Simulation summary

We ran RPA@PBEsol on CsCl-type RuTi (remark: doubtful: it includes the strain energy of another functional's geometry) and found that its E_form is -0.76 eV/atom. Experimentally, RuTi (Pm-3m) has a formation enthalpy of -154 kJ/mol (calorimetry).